First-principles data

We ran PBE+D3(BJ) on In3Al4P3As4 [R3m] (at 1.5 GPa) and found that its calculated smallest direct gap is 1.068 eV.

We ran rSCAN on TaNbO5 [Pmc2_1] and found that its calculated smallest direct gap is 3.167 eV.

We ran revPBE+D3(BJ) on ordered In0.5Ga0.5SnO3 [R3] and found that its calculated smallest direct gap is 1.525 eV.

We ran HSE on hexagonal CrSi2 (-2.25% biaxial strain in the (0001) plane, other dimensions held) and found that its calculated smallest direct gap is 1.692 eV. As measured, unstrained CrSi2 (P6222) has a smallest direct gap of 0.67 eV (optical absorption).

When Rb2NiTe2 [Immm] (-2% uniaxial strain along [010]) is calculated with RPBE, the calculated smallest direct gap is 0.675 eV.

When Na4Br3Cl [Pm-3m] (+2% biaxial strain in the (001) plane) is calculated with HSE06@PBE, the calculated smallest direct gap is 5.442 eV.

When Cd3Br4Cl2 [P-1] (-3.6% biaxial strain in the (100) plane, other dimensions held) is calculated with rev-vdW-DF2, the calculated smallest direct gap is 2.995 eV.

When WSSe [P-3m1] (+1.2% biaxial strain in the (0001) plane) is calculated with GW (G0W0@PBE) (remark: doubtful), the calculated smallest direct gap is 2.748 eV. In the lab, WSSe (alloy, P63/mmc) shows an optical gap of 1.77 eV (1 layer, micro-photoluminescence peak).

We ran DFT-LDA on Cd4S3Se [P3m1] (at 2 GPa) and found that its calculated smallest direct gap is 0.667 eV.

When ordered WSe1.75S0.25 [Cm] (-3% biaxial strain in the (001) plane) is calculated with PBE0@PBE, the calculated smallest direct gap is 2.261 eV.

When Ga4Al2P5Sb [Cm] (+1.6% biaxial strain in the (010) plane, other dimensions held) is calculated with GGA-PBEsol, the calculated smallest direct gap is 0.440 eV.

When CaSn3O4 [Cm] (at 2 GPa) is calculated with r2SCAN+rVV10, the calculated smallest direct gap is 1.382 eV.

When Sb3AsSe3 [R3m] is calculated with GW (G0W0@PBE), the calculated smallest direct gap is 1.745 eV.

We ran GGA-PBE on cubic GaAs (remark: doubtful: the gap is so narrow that the bands may be crossed or inverted) and found that its calculated smallest direct gap is 0.132 eV. Experimentally, it has a band gap of 1.43 eV (zincblende).

We ran PBE0@PBE on an atomically thin sheet of InGa5Te6 (+1.2% biaxial strain in its plane) and found that its calculated smallest direct gap is 2.719 eV.

When AlN [P6_3/mmc] is calculated with r2SCAN+D3(BJ), the calculated smallest direct gap is 6.025 eV. In the lab, AlN (F-43m) shows a smallest direct gap of 5.93 eV (film, spectroscopic ellipsometry).

When PbBrI [R3m] (-1.2% biaxial strain in the (0001) plane) is calculated with HSE06@PBE, the calculated smallest direct gap is 3.096 eV.

We ran HSE06@PBE on ordered Hf0.5Zr0.5SiO4 [I-4m2] and found that its calculated smallest direct gap is 7.213 eV.

We ran SCAN on 2H-SnS2 and found that its calculated smallest direct gap is 2.080 eV. When SnS2 (P-3m1) is measured, the smallest direct gap is 2.88 eV (CdI2 type (C6), direct transition, optical absorption).

When GaAlN2 [P3m1] (+1% uniaxial strain along [0001]) is calculated with GW (G0W0@PBE), the calculated smallest direct gap is 4.194 eV.

When Ba2ZnN2 [I4/mmm] (-3% biaxial strain in the (100) plane) is calculated with PBE0@PBE, the calculated smallest direct gap is 1.687 eV.

When Cs2MgH2F2 [I4/mmm] (+3% uniaxial strain along [001]) is calculated with HSE06@PBE, the calculated smallest direct gap is 4.854 eV.

When galena (PbS) [Fm-3m] (+4.5% uniaxial strain along [110], other dimensions held) is calculated with GGA-PBE, the calculated smallest direct gap is 0.560 eV. In the lab, unstrained PbS (rocksalt, Fm-3m) shows a smallest direct gap of 0.41 eV (300 K, direct).

We ran PW91 on rock-salt LiI (at 3 GPa) and found that its calculated smallest direct gap is 4.782 eV. As measured, LiI (Fm-3m) at ambient pressure has a band gap of 6.0 eV.

When Y3AlO6 [R3] (-1.6% biaxial strain in the (0001) plane) is calculated with HSE06@PBE, the calculated smallest direct gap is 6.856 eV.

We ran HSE06@PBE on LaAlO3 [Imma] and found that its calculated smallest direct gap is 5.524 eV. In experiments on LaAlO3 (perovskite, R-3c), the band gap is 5.6 eV.

When SnSi2CO8 [P-4m2] is calculated with HSE03, the calculated smallest direct gap is 4.792 eV.

When an atomically thin sheet of SnBiSbSe4 is calculated with HSE06@PBE, the calculated smallest direct gap is 1.016 eV.

When CdZn5S6 [P3m1] (+3% biaxial strain in the (0001) plane) is calculated with HSE, the calculated smallest direct gap is 2.929 eV.

We ran GGA-PBEsol on ordered Hg0.5Zn0.5S [R3m] (-2.4% biaxial strain in the (11-20) plane, other dimensions held) and found that its calculated smallest direct gap is 0.456 eV.

When SnGeO3 [C2/m] is calculated with rev-vdW-DF2, the calculated smallest direct gap is 1.168 eV.

We ran HSE on ordered W0.5Mo0.5SeTe [P3m1] and found that its calculated smallest direct gap is 1.684 eV.